First-principles data

We ran r2SCAN+D4 on a neutral Hg vacancy in Cu2HgO4 in I41/amd (28-atom cell, from the pure elements) and found that its formation energy is 3.51 eV. We ran PET-OMat-S (machine-learned potential) on BaSi2 in Pnma and found that its formation energy is -0.35 eV per atom. As measured, BaSi2 (Pnma) has a formation enthalpy of -140 kJ/mol (powder, Knudsen effusion vapour pressures). We ran GGA-PBEsol on the point defect Ba_{Cs} in Cs2PdH2 in I4/mmm (substituted fraction x = 1/10) and found that its theoretical widest gap near the Fermi level is 1.283 eV and its theoretical gap between filled and empty levels is 0.000 eV. We ran mBEEF on Sc8As3PSb4 in I4/mmm (remark: doubtful: it includes the strain energy of another functional's geometry) and found that its energy of mixing from Sc2AsSb and Sc2PSb in the P4/mmm structure is -2.387 meV/atom. We ran HSE on the point defect S_{Se}^{×} (next to 3 Cd and 1 Zn) in Cd3Zn5S5Se3 in P1 (32-atom simulation cell, with respect to the elemental phases) and found that its formation energy is -0.21 eV. When the point defect Ag_{Pb} (6-fold site) in tetragonal Pb3O4 (substituted fraction x = 1/12) is calculated with r²SCAN, the lattice constant a is 8.741 Å, the lattice constant c is 6.677 Å, the mean distance from the doped site to its 6 nearest neighbours is 2.258 Å and the change in volume per atom is -2.989 %. We ran r2SCAN+D3(BJ)-ATM on the point defect Hf_{In} (site 2 of 2) in monoclinic InVO4 in C2/m (substituted fraction x = 1/4) and found that its substitution energy is -4.63 eV. When Mg2Ru2Sn in P4/mbm is calculated with r²SCAN, the density of states within about 0.2 eV of the Fermi level is 0.834 states/eV per atom.